r2SCAN predicts that Hf3SnO8 in P1, triclinic (temperature: 300, grain: 20) has a lattice thermal conductivity along c at 300 K by the Boltzmann equation in r2SCAN of 5.89 W/(m K).

r2SCAN predicts that the (010) surface of Mn3Ga2Al in Cmmm has a surface energy of 1.33 J/m².

AMSET without the carriers' screening of phonons (r2SCAN's bands fitted to HSE06's, with spin-orbit coupling) gives rhombohedral C60 polymer (carbon) a mobility of electrons at 300 K by AMSET of 138 cm²/(V s), a peak power factor with electrons at 300 K by AMSET of 12.8 μW/(cm K²), a Seebeck coefficient with 10¹⁹ electrons per cm³ at 300 K by AMSET of -492 μV/K, a peak figure of merit with electrons at 300 K for an assumed lattice of 0.31, a mobility of electrons at 300 K by AMSET along the second-best axis of 180 cm²/(V s) and a rate at which polar phonons scatter electrons in the pure crystal at 300 K of 1.7 per ps. Experiment gives C (phase not stated) an electron mobility of 1800 cm²/(V s).

an independent-particle absorption spectrum (r2SCAN, shifted to HSE06's gap) predicts that ZrVO4 in P2/c has a calculated height of the onset of absorption above the band gap of 0.10 eV, a birefringence at 589 nm of 0.130 and a refractive index at 589 nm of 2.33.

r2SCAN gives Ti3B4 in Immm, orthorhombic a resistivity times mean free path of 14.2 10⁻¹⁶ Ω m², a resistivity times mean free path, along the best axis of 8.6 10⁻¹⁶ Ω m², a resistivity times mean free path, along the worst axis of 21.4 10⁻¹⁶ Ω m² and a spin polarisation of the current, negative for the minority spin of 0.00 %.

r2SCAN+rVV10 predicts that MgBeTe2 in I-42d, tetragonal has a lattice thermal conductivity along a at 300 K by the Boltzmann equation in r2SCAN of 15.97 W/(m K), a lattice thermal conductivity along b at 300 K by the Boltzmann equation in r2SCAN of 15.97 W/(m K), a lattice thermal conductivity along c at 300 K by the Boltzmann equation in r2SCAN of 14.19 W/(m K), a free path beyond which half of the heat is carried at 300 K by the Boltzmann equation in r2SCAN of 91.6 nm, a mean lattice thermal conductivity with one isotope of each element at 300 K by the Boltzmann equation in r2SCAN of 17.45 W/(m K) and a share of the heat-carrying phonons' scattering that is by four-phonon collisions at 300 K by the Boltzmann equation in r2SCAN of 13.7 %.

rev-vdW-DF2 gives Ga3AsTeSe2 in Cm, monoclinic a volume of 26.5 Å³ per atom.

r2SCAN gives Zr6AgIn in Fm-3m, cubic a formation energy of -0.14 eV per atom.

isotropic Eliashberg theory in r2SCAN predicts that Zr2Ni12P7 in P-6, hexagonal has a superconducting temperature by isotropic Eliashberg theory in r2SCAN of 0.0 K.

r2SCAN predicts that LiNbO3-type zinc tin trioxide has a lattice thermal conductivity along a at 300 K by the Boltzmann equation in r2SCAN of 7.69 W/(m K), a lattice thermal conductivity along b at 300 K by the Boltzmann equation in r2SCAN of 7.69 W/(m K), a lattice thermal conductivity along c at 300 K by the Boltzmann equation in r2SCAN of 8.82 W/(m K), a free path beyond which half of the heat is carried at 300 K by the Boltzmann equation in r2SCAN of 59.8 nm, a mean lattice thermal conductivity with one isotope of each element at 300 K by the Boltzmann equation in r2SCAN of 8.17 W/(m K) and a share of the heat-carrying phonons' scattering that is by four-phonon collisions at 300 K by the Boltzmann equation in r2SCAN of 12.4 %.

r2SCAN gives the (001) surface of Ca2Ge (dicalcium germanide) in Pnma, orthorhombic a surface energy of 0.72 J/m².

r2SCAN+rVV10 predicts that LaSbTe in P4/nmm, tetragonal has a volume of 31.1 Å³ per atom.

Boltzmann equation in r2SCAN+rVV10 predicts that ordered Mg0.5Hg0.25Zn0.25S in I-42m, tetragonal has a share of the lattice thermal conductivity that is tunnelling between modes at 300 K by the Boltzmann equation in r2SCAN of 4.16 %, a ratio of the best direction's lattice thermal conductivity to the worst's at 300 K by the Boltzmann equation in r2SCAN of 1.49, a lattice thermal conductivity in its worst direction at 300 K by the Boltzmann equation in r2SCAN of 2.73 W/(m K), a mean width of the phonons, as a share of their frequency, at 300 K by the Boltzmann equation in r2SCAN of 1.98 % and a mean lattice thermal conductivity in r2SCAN with dispersion forces at 300 K of 3.62 W/(m K).

r2SCAN predicts that Mg3MnTe4 in P-4m2, tetragonal has a density of 3.99 g/cm³, an energy above competing phases of 8 meV/atom and a cohesive energy of 3.12 eV/atom.

PBEsol, with HSE06's band energies predicts that ordered BeSiAs1.5P0.5 in C2, monoclinic has an acoustic phonons' share of the electrons' resistance, to the nearest 5% of 25 %, a momentum relaxation time of electrons of 140 fs, an electron mobility from full matrix elements, along the best axis of 900 cm²/(V s), a size of the Seebeck coefficient with 10¹⁸ electrons per cm³, by that model of 360 μV/K, an electrons' density-of-states mass on HSE06's bands of 0.49 mₑ and a weighted electron mobility, the mobility times the density-of-states mass to the power 3/2 of 200 cm²/(V s).

PBEsol predicts that Ti3GaC4 in Pm-3m, cubic has a density of 5.40 g/cm³, an energy above competing phases of 423 meV/atom and a states at Fermi level of 0.27 per eV per atom.

r2SCAN gives La3Rh4Ge4 in Immm, orthorhombic a rise of the highest Raman-active line for 1% of linear compression of 15.7 cm⁻¹.

r2SCAN, from the Fermi surface gives AcPd2Ge2 in C2/c a mean plasma frequency of 3.49 eV.

r2SCAN gives TmNi4Cd in F-43m, cubic a formation energy of -0.35 eV per atom.

r2SCAN+rVV10 predicts that LiNb2Se4 in P-3m1 has a bulk modulus of 56 GPa.

Boltzmann equation in r2SCAN predicts that M'-yttrium orthotantalate in P2/c, monoclinic has a share of the lattice thermal conductivity that is tunnelling between modes at 300 K by the Boltzmann equation in r2SCAN of 5.07 %, a ratio of the best direction's lattice thermal conductivity to the worst's at 300 K by the Boltzmann equation in r2SCAN of 1.67, a lattice thermal conductivity in its worst direction at 300 K by the Boltzmann equation in r2SCAN of 4.72 W/(m K), a mean width of the phonons, as a share of their frequency, at 300 K by the Boltzmann equation in r2SCAN of 1.86 % and a mean lattice thermal conductivity in r2SCAN at 300 K of 6.52 W/(m K).

r2SCAN predicts that ZrP2 (zirconium diphosphide) in Pnma, orthorhombic has a volume of 16.8 Å³ per atom. In the lab, it shows a volume of 16.69 Å³/atom (diffraction).

r2SCAN gives Li2CdSiTe4 in I-42m, tetragonal a formation energy of -0.63 eV per atom.

anisotropic Eliashberg theory in r2SCAN predicts that La3Ni2In7 in Cmmm, orthorhombic has a superconducting temperature by anisotropic Eliashberg theory in r2SCAN, with any correction for spin-orbit coupling of 1.5 K.